Calculated properties

AlPdTa in I4mm was studied in PET-OMat-S (machine-learned potential), where its lowest zone-center optical phonon frequency (negative if imaginary) equals 115.3 cm-1.
Within DD-RSH-CAM, HgZn3Te4 in R3m is found to have a calculated band gap of 1.45 eV.
TiPtAu2 in P4/mmm was studied in PET-OMat-S (machine-learned potential), where its B0 equals 168 GPa.
GeBiTe2Se in C2 was studied in BEEF-vdW, where its volume per atom equals 35.8 Å^3/atom.
Within LAK, IrGe in P63/mmc is found to have a volume per atom of 16.7 Å^3/atom. When IrGe (Pnma) is measured, the volume is 15.37 Å³/atom (diffraction).
Within PBEsol, Ir2La2Zn in Immm is found to have a density of states N(E) averaged over approximately EF ± 0.2 eV of 0.697 states/eV per atom, a modulus of rigidity (Hill average) of 22.18 GPa, a Hill-averaged Young's modulus of 62.48 GPa, a ħω_p (directional average) of 4.331 eV, a ρ0λ averaged over transport directions of 13.00 10⁻¹⁶ Ω m² and a polycrystalline Poisson's ratio ν (Hill average) of 0.408.
MoN2Si in P3m1 was studied in HSE06, where its density of states N(E) averaged over approximately EF ± 0.2 eV equals 0.113 states/eV per atom.
Within LMBJ, ordered Cd0.25Zn0.75S0.625Se0.375 in P3m1 is found to have a CBM effective mass of 0.29 m0.
Within PBEsol, LiNbO3 in P4mm is found to have a volume per atom of 12.4 Å^3/atom. Experimentally, LiNbO3 (R3c) has a volume of 10.62 Å³/atom (300 K, diffraction).
S5SeSn3 in P3m1 (-0.75% biaxial strain in the (0001) plane) was studied in evGW0@r2SCAN, where its calculated minimum direct band gap equals 2.387 eV.
BN in Fmm2 was studied in GFN1-xTB (tight binding) (remark: without LO-TO splitting), where its highest Γ-point phonon frequency equals 1255 cm-1. Measurements on BN (hexagonal, P63/mmc) find a highest zone-centre phonon of 1370 cm⁻¹ (Lorentz oscillator parameters from literature infrared data).
Within PBEsol, Au4In5Mg3 in P-43m (remark: without LO-TO splitting) is found to have a highest Γ-point phonon frequency of 216 cm-1.